{"compound": "AlInAsSb", "space_group": "No. 156", "method": "r2SCAN", "volume per atom [A^3/atom]": 29}
{"compound": "chalcopyrite AlCuS₂", "lab value": "volume 18.38 Å³/atom (diffraction)", "method": "N12", "volume per atom [A^3/atom]": 18}
{"compound": "Ga₂Ir₂Fe₂TiZr", "space_group": "No. 115", "method": "PBEsol", "volume per atom [A^3/atom]": 14}
{"compound": "ordered Sn₂.₅Si₀.₅C", "space_group": "No. 6", "method": "PBEsol", "volume per atom [A^3/atom]": 23}
{"compound": "ScAlGeSe", "space_group": "I-4m2", "method": "SevenNet-0 (machine-learned potential)", "volume per atom [A^3/atom]": 20}
{"compound": "ordered Cd₀.₅Hg₀.₅Se", "space_group": "No. 8", "method": "Stillinger-Weber (force field)", "volume per atom [A^3/atom]": 28}
{"compound": "Hg₂Zn₃Se₂Te₃", "space_group": "No. 8", "method": "PET-OMAD-S (machine-learned potential)", "volume per atom [A^3/atom]": 28}
{"compound": "CaNiSb2", "space_group": "P4/nmm", "method": "r²SCAN+rVV10", "volume per atom [A^3/atom]": 23}
{"compound": "InLuI₆", "space_group": "No. 5", "method": "PET-MAD-S 1.6+D3(BJ) (machine-learned potential)", "volume per atom [A^3/atom]": 40}
{"compound": "MgCd2SSe2", "space_group": "Immm", "method": "HSE06", "volume per atom [A^3/atom]": 21}
{"compound": "Ga₂In₂Au₇", "space_group": "No. 12", "method": "SevenNet-0 (machine-learned potential)", "volume per atom [A^3/atom]": 21}
{"compound": "ZrSOI2", "space_group": "P-1", "method": "SevenNet-l3i5+D3(BJ) (machine-learned potential)", "volume per atom [A^3/atom]": 28}
{"compound": "NbTaTi₂O₈", "space_group": "No. 71", "method": "SevenNet-0 (machine-learned potential)", "volume per atom [A^3/atom]": 11}
{"compound": "Zn₂CdSTeSe", "space_group": "No. 8", "method": "Stillinger-Weber (force field)", "volume per atom [A^3/atom]": 25}
{"compound": "ZnLi₂Cu₂Au₄", "space_group": "No. 12", "method": "r²SCAN+SOC", "volume per atom [A^3/atom]": 15}
{"compound": "Ir₂SrSi₂", "space_group": "No. 69", "method": "PET-OMAD-S (machine-learned potential)", "volume per atom [A^3/atom]": 17}
{"compound": "Hg6ZnCdTe8", "space_group": "P1", "method": "PBEsol", "volume per atom [A^3/atom]": 34}
{"compound": "cubic perovskite TiBaO₃", "lab value": "volume 13.14 Å³/atom (298 K, diffraction)", "method": "PBEsol", "volume per atom [A^3/atom]": 13}
{"compound": "AuPd₂Sr₃Ba", "space_group": "No. 160", "method": "PET-OMAD-S (machine-learned potential)", "volume per atom [A^3/atom]": 30}
{"compound": "Hg₄S₂SeTe", "space_group": "No. 38", "method": "r2SCAN", "volume per atom [A^3/atom]": 29}
{"compound": "InSn", "space_group": "P-6m2", "method": "r2SCAN", "volume per atom [A^3/atom]": 27}
{"compound": "Ni₃Mn", "space_group": "No. 194", "lab value": "Ni3Mn (Pm-3m): volume 11.60 Å³/atom (diffraction)", "method": "PBEsol", "volume per atom [A^3/atom]": 11}
{"compound": "CdGeAs₂", "space_group": "No. 8", "method": "PBEsol", "volume per atom [A^3/atom]": 26}
{"compound": "Co2Ni2InSnSb2", "space_group": "Pmm2", "method": "PBEsol", "volume per atom [A^3/atom]": 17}